[PET-OMAD-S (machine-learned potential)] CuAu-I ordered InGaAs2 (remark: without LO-TO splitting): highest-frequency Γ mode without LO–TO splitting = 236 cm-1
[AM05] LiPdGa2 in Fm-3m, +2.4% biaxial strain in the (001) plane, other dimensions held (remark: without LO-TO splitting): highest-frequency Γ mode without LO–TO splitting = 363 cm-1
[GFN1-xTB (tight binding)] GeSiC2 in P3m1, (11-20)-plane biaxial strain: +3.6%, cell clamped out of plane (remark: without LO-TO splitting): highest-frequency Γ mode without LO–TO splitting = 621 cm-1
[MACE-MPA-0 (machine-learned potential)] K2TaVO6 in P4/mmm, on the lattice of K2TaNbO6 (remark: without LO-TO splitting): highest-frequency Γ mode without LO–TO splitting = 627 cm-1
[PET-OMat-S (machine-learned potential)] EuNi2GaSi in I4mm (remark: without LO-TO splitting): highest-frequency Γ mode without LO–TO splitting = 350 cm-1
[DFT (LDA)] CuGaCd in Pmmm (remark: without LO-TO splitting): highest-frequency Γ mode without LO–TO splitting = 247 cm-1
[r2SCAN+D3(BJ)] zinc-blende GaSb in F-43m (remark: without LO-TO splitting): highest-frequency Γ mode without LO–TO splitting = 225 cm-1 [experiment: highest zone-centre phonon 226 cm⁻¹ (by Raman scattering, on a bulk sample)]
[EAM (force field)] NiCu in Pm-3m (remark: without LO-TO splitting): highest-frequency Γ mode without LO–TO splitting = 236 cm-1